Ag₂Zn₂AlGaTe₆ (P1), at 3 GPa | HSE06 | calculated minimum direct energy gap: 1.325 eV
chlorogermane (Cmc2₁), at 3 GPa | HISS | calculated minimum direct energy gap: 6.712 eV
Ba₃Sb₂O₈ (R3̄m) | LDA | calculated minimum direct energy gap: 2.768 eV
ZnCu₂SiS₄ (Pmn2₁) | r²SCAN | calculated minimum direct energy gap: 1.788 eV [measured: smallest direct gap = 3.32 eV (wurtz-stannite, 300 K)]
BSe (R-3m) | r2SCAN+D3(BJ) | calculated minimum direct energy gap: 3.268 eV
ordered Sn₀.₁₂₅Si₀.₈₇₅ (Pmm2) | HSE06 | calculated minimum direct energy gap: 0.975 eV
In₂Ga₃P₂As₃ (Imm2), +2% biaxial strain in the (001) plane | HSE06 | calculated minimum direct energy gap: 1.001 eV | strain energy: 6.442 meV per atom | mean in-plane stress σ_∥ (positive = tensile): 2.101 GPa
Si₂GeSSe₅ (P3m1) | r²SCAN | calculated minimum direct energy gap: 0.939 eV
Si₃GeSn₂ (I4̄m2), +3% biaxial strain in the (001) plane | B3LYP | calculated minimum direct energy gap: 0.689 eV
Al₃As₂Sb (P3m1) | B3LYP | calculated minimum direct energy gap: 1.671 eV
Ba2In2O5 (P4/mmm) | mBJ | calculated minimum direct energy gap: 2.677 eV [measured: Ba2In2O5 (Ima2): optical gap = 2.94 eV (at an unstated temperature, by diffuse reflectance spectroscopy, on a polycrystal)]
YNbS₄ (C2/c) | GW (G₀W₀@r2SCAN) | calculated minimum direct energy gap: 1.303 eV